Computed values

formula & symmetry & system & method & remark & result & experiment \\
\hline
Pt2Ca3 & P4/mbm & - & PBEsol & - & volume 23.7 Å³ per atom & - \\
Zr26Pd21Cu5Sn26 & R3 & neutral Zr vacancy, Zr-rich & r2SCAN & - & formation energy 0.46 eV & - \\
Sn6AlIn11Zn5MnSb24 & P1 & - & r2SCAN & - & shear modulus 24 GPa; Young's modulus 61 GPa & - \\
TcAcGe3 (1 1 0) & Pm-3n & - & r2SCAN & - & surface energy 1.06 J/m² & - \\
KLiSr2O2F4 & Cmc21 & - & r2SCAN+rVV10 & - & density 3.66 g/cm³; cohesive energy 4.59 eV/atom & - \\
InLiF4 & Pbcn & - & r2SCAN+rVV10 & - & theoretical band gap 5.18 eV & - \\
Pd8Ba8O23 & P-1 & - & r2SCAN+U & - & formation energy -1.74 eV per atom & - \\
SnHfN2 & R3m & - & HSE06 & - & volume 16.2 Å³ per atom & - \\
B2S3 & Cc & - & r2SCAN & - & density 2.75 g/cm³; energy above competing phases 80 meV/atom; cohesive energy 4.67 eV/atom & B2S3 (monoclinic, P21/c): density = 1.93 g/cm³; B2S3 (phase not stated): cohesive energy = 4.4 eV per atom (heats of formation) \\
Zr5C4O & R-3m & - & r2SCAN & - & density 6.67 g/cm³; energy above competing phases 49 meV/atom; cohesive energy 7.56 eV/atom; states at Fermi level 0.30 per eV per atom & - \\
BaYGe & P4/nmm & - & r2SCAN & - & density 4.99 g/cm³; cohesive energy 4.03 eV/atom; states at Fermi level 0.246 per eV per atom & - \\
WTaO5 (1 0 0) & C2/c & - & r2SCAN+U & - & adsorption energy of H2O on a metal or metalloid ion -1.13 eV; adsorption energy of CO on a metal or metalloid ion -0.51 eV; adsorption energy of CO on a metal or metalloid ion less that of H2O 0.62 eV & - \\
LiSrAs & Pnma & (102) surface & r2SCAN+rVV10 & - & surface energy 0.88 J/m² & - \\
AlSb (11-21) & P63mc & - & r2SCAN & may be polar & surface energy 0.78 J/m² & - \\
Y3TlF10 & Fm-3m & - & r2SCAN & - & shear modulus 45 GPa; Young's modulus 117 GPa & - \\
NiHfSi & Pnma & - & r2SCAN & - & spin polarisation of the current, negative for the minority spin 0.00 %; lowest plasma frequency of any direction 1.02 eV; highest plasma frequency of any direction 1.22 eV; resistivity times mean free path 116.4 10⁻¹⁶ Ω m²; resistivity times mean free path, along the best axis 96.1 10⁻¹⁶ Ω m²; resistivity times mean free path, along the worst axis 140.2 10⁻¹⁶ Ω m² & - \\
CoGe & Pnma & - & r2SCAN & - & theoretical band gap 0.17 eV & CoGe (P213): band gap = 0 eV (metallic, no gap) \\
Ga3FeMn2 & P4/mmm & - & r2SCAN & - & formation energy -0.17 eV per atom & - \\
Ni9Cu3Ge4Si2 & P-62m & - & r2SCAN & - & density 8.50 g/cm³; energy above competing phases 62 meV/atom; cohesive energy 4.61 eV/atom; states at Fermi level 0.26 per eV per atom & - \\
Bi3SbS6 & P21/m & - & r2SCAN+D4 & - & formation energy -0.40 eV per atom & - \\
NaSr4SnSe4 & P-4 & - & r2SCAN & - & net magnetic moment 0.00 μB per atom & - \\
MgHfAs2 & Fd-3m & - & r2SCAN & - & density 7.17 g/cm³; cohesive energy 4.40 eV/atom; states at Fermi level 0.057 per eV per atom & - \\
MoTeSe & P21/c & - & rev-vdW-DF2 & - & theoretical band gap 0.00 eV & - \\
SnSbTe2I & P321 & - & HSE06 & - & theoretical least direct gap 1.06 eV & - \\
rock salt MnTe & Fm-3m & - & HSE06 & - & theoretical least direct gap 1.86 eV & MnTe (NiAs type, P63/mmc): smallest direct gap = 1.3 eV (approximate) \\
Ga3Mg8Ag4TlSe16 & P-4m2 & - & HSEsol & - & theoretical band gap 2.08 eV & - \\
3R-ZrCl2 & - & - & r2SCAN+rVV10 & - & formation energy -2.04 eV per atom & ZrCl2 (phase not stated): formation enthalpy = -502 kJ/mol, or -1.734 eV/atom (298.15 K) \\
Cd2Cr3IrS8 & R-3m & (01-12) surface & r2SCAN & may be polar & surface energy 0.95 J/m² & - \\
Zr16Li31N31 & Cm & neutral N vacancy, μ_N at the N-rich limit & r2SCAN & - & formation energy 4.20 eV & - \\
Au2CuLa4As8 & P1 & neutral La vacancy & r2SCAN & - & change of the net moment by a vacancy 0.00 μB & - \\
Rh5TcY2B2 & I4/mmm & - & r2SCAN & - & shear modulus 88 GPa; Young's modulus 229 GPa & - \\
CsSc16Hf12B6S24 & P2/m & - & r2SCAN+rVV10 & - & net magnetic moment 0.00 μB per atom & - \\